Simulation summary

With revTPSS, we obtain for rhombohedral scandium trialuminide (ScAl3) [#166] a volume of 16.9 Å³/atom. With DFT (LDA), we obtain for orthorhombic Ag2Si [#71] a volume of 15.6 Å³/atom. With DFT (r2SCAN), we obtain for rhombohedral EuSnSeTe [#166] (remark: without LO-TO splitting) a top optical phonon of 147 cm-1. With revTPSS, we obtain for tetragonal indium phosphate (InPO4) [#82] (remark: doubtful: it includes the strain energy of another functional's geometry) an energy of formation of -1.90 eV/atom. With DFT-PBEsol, we obtain for L21 TiCu2Al (uniaxial [110] strain of +1.5%) a density of states within about 0.2 eV of the Fermi level of 0.426 states/eV per atom, a mean Fermi velocity of 4.925 10⁵ m/s, an energy relative to the unstrained cell of 1.365 meV/atom and a uniaxial stress, positive in tension of 2.438 GPa. With DFT-PBEsol, we obtain for trigonal B6Sb5P [#157] (remark: doubtful) a static permittivity of 11.8. With HSE03+SOC, we obtain for tetragonal Cs2KRbS2 [#115] (remark: without LO-TO splitting) a top optical phonon of 176 cm-1. With PET-OMAD-S (machine-learned potential), we obtain for orthorhombic Ba6Sr2MgCa3 [#44] a volume of 48.3 Å³/atom. Calculations on Fe4HfSi3 [P4/mmm] (-3% biaxial strain in the (001) plane) with DFT-PBEsol (remark: without LO-TO splitting) yield a top optical phonon of 436 cm-1. With N12, we obtain for rhombohedral Ga2Al5As4Sb3 [#160] (remark: without LO-TO splitting) a top optical phonon of 377 cm-1. Calculations on tetragonal YCu2Ge2 [#139] with MN15-L yield a density of states within about 0.2 eV of the Fermi level of 0.217 states/eV per atom. With DFT-PBEsol, we obtain for tetragonal Mg4VO5 [#87] (remark: not the ground state) a net moment of 0.30 μB/atom. Calculations on rhombohedral Na3ScCl6 [#148] with DFT-PBEsol yield a mean electronic relative permittivity of 2.853, a long-wavelength refractive index (mean over directions) of 1.689 and a birefringence (extraordinary less ordinary index) of 0.048. Calculations on orthorhombic CaPtGe [#44] (1.5 GPa) with DFT-PBEsol yield a volume of 19.1 Å³/atom. Experimentally, CaPtGe (Pnma) at ambient pressure has a volume of 19.59 Å³/atom (diffraction). With DFT-PBEsol, we obtain for hexagonal VAg2 [#191] (remark: not the ground state; doubtful) a density of states within about 0.2 eV of the Fermi level of 0.619 states/eV per atom, a mean Fermi velocity of 2.822 10⁵ m/s, a shear modulus (Hill average) of 52.49 GPa, a Young's modulus (Hill average) of 141.1 GPa, an elastic constant C11 of 250.2 GPa and an elastic constant C12 of 132.2 GPa. Calculations on tetragonal Rb2NaInF6 [#87] with DFT (r2SCAN) (remark: doubtful) yield an elastic Debye temperature of 317.0 K.